First-principles data

| compound | symmetry | system | theory | remark | result | measured |
|---|---|---|---|---|---|---|
| NiCaO<sub>3</sub> | #2 | - | r2SCAN+U | - | ΔE<sub>f</sub> -1.81 eV atom⁻¹ | - |
| Li7N2F | R-3m | - | DFT-PBE | - | density ρ 1.51 g/cm3; energy above the convex hull of competing phases 59 meV atom⁻¹; cohesive energy per atom 3.13 eV atom⁻¹ | - |
| BiTlCs<sub>2</sub>Cl<sub>6</sub> | #14 | - | r2SCAN+rVV10 | - | net spin moment 0.00 μB/atom | - |
| IrLaGe<sub>3</sub> | #107 | - | DFT-r2SCAN | - | density ρ 9.09 g/cm3; energy above the convex hull of competing phases -56 meV atom⁻¹; electronic density of states at the Fermi level N(E<sub>F</sub>) 0.28 per eV per atom | - |
| zirconium monobromide | #187 | - | r2SCAN+rVV10 | - | average volume per atom 24.6 Å3/atom | ZrBr (R-3m): volume 24.86 Å³/atom (diffraction) |
| Si<sub>7</sub>B<sub>6</sub>O<sub>23</sub> | #46 | compare: mixture | RPBE | - | V<sub>RPBE</sub> 25.63 Å3/atom; RPBE formation energy -2.473 eV atom⁻¹ | - |
| RuBaCl<sub>6</sub> | #166 | - | r2SCAN+rVV10 | - | net spin moment 0.00 μB/atom | - |
| Co<sub>4</sub>Fe<sub>13</sub>Ti<sub>3</sub> | #140 | - | DFT-r2SCAN | - | average volume per atom 12.8 Å3/atom | - |
| NaCsTe | #129 | - | HSEsol | - | net spin moment 0.00 μB/atom | - |
| NiFeB<sub>2</sub> | #59 | - | DFT-r2SCAN | - | density ρ 7.10 g/cm3; cohesive energy per atom 5.68 eV atom⁻¹; electronic density of states at the Fermi level N(E<sub>F</sub>) 0.384 per eV per atom | - |
| IrOF<sub>3</sub> | #9 | - | DFT-r2SCAN | - | theoretical smallest valence-to-conduction band separation at the same k-point 0.42 eV | - |
| CuSr<sub>2</sub>O<sub>2</sub>F<sub>2</sub> | #139 | - | DFT-r2SCAN | - | density ρ 5.19 g/cm3; energy above the convex hull of competing phases 52 meV atom⁻¹; cohesive energy per atom 5.01 eV atom⁻¹ | - |
| AlNi<sub>4</sub>Y | #65 | - | DFT-r2SCAN | - | net spin moment 0.00 μB/atom | - |
| titanium monohydride | #111 | - | DFT-PBEsol | - | density ρ 4.28 g/cm3; electronic density of states at the Fermi level N(E<sub>F</sub>) 0.77 per eV per atom | - |
| Ba<sub>2</sub>K<sub>2</sub>OTe<sub>2</sub> | #139 | - | r2SCAN+rVV10 | - | net spin moment 0.00 μB/atom | - |
| magnesium metaborate | #40 | - | DFT-r2SCAN | - | ΔE<sub>f</sub> -2.71 eV atom⁻¹ | - |
| AuBi<sub>2</sub>AgS<sub>4</sub> | #15 | - | DFT-HSE06 | - | theoretical E<sub>g</sub> 1.67 eV | - |
| SrNa<sub>2</sub>Se<sub>2</sub> | #164 | - | r2SCAN+rVV10 | - | ΔE<sub>f</sub> -1.69 eV atom⁻¹ | - |
| Al<sub>2</sub>Ga<sub>3</sub>Lu<sub>3</sub>O<sub>12</sub> garnet | - | - | DFT-HSE06 | - | theoretical smallest valence-to-conduction band separation at the same k-point 5.71 eV; density ρ 7.42 g/cm3; energy above the convex hull of competing phases -7 meV atom⁻¹ | - |
| CaMnAs2 | P21/m | - | DFT-r2SCAN | - | maximum local magnetic moment 3.83 Bohr magnetons; volume magnetization μ<sub>0M</sub> 0.00 T; abs((N_↑ − N_↓)/(N_↑ + N_↓)) at E<sub>F</sub> 0.0 %; energy by which FM order is favored over the best competing order -490 meV per magnetic atom | - |
| MnCa<sub>4</sub>O<sub>5</sub> | #166 | - | DFT-HSE06 | - | net spin moment 0.00 μB/atom | - |
| LaSbOTe2 | R-3m | - | r2SCAN+rVV10 | - | density ρ 6.37 g/cm3; energy above the convex hull of competing phases 83 meV atom⁻¹; cohesive energy per atom 4.63 eV atom⁻¹ | - |
| potassium diiodoargentate | #33 | - | r2SCAN+rVV10 | - | density ρ 4.52 g/cm3; energy above the convex hull of competing phases 38 meV atom⁻¹; cohesive energy per atom 2.69 eV atom⁻¹ | - |
| Rb4Cr2I7Br2 | Pm | - | r2SCAN+U | the magnetic order is undecided | maximum local magnetic moment 3.57 Bohr magnetons; volume magnetization μ<sub>0M</sub> 0.00 T; energy by which FM order is favored over the best competing order -1 meV per magnetic atom | - |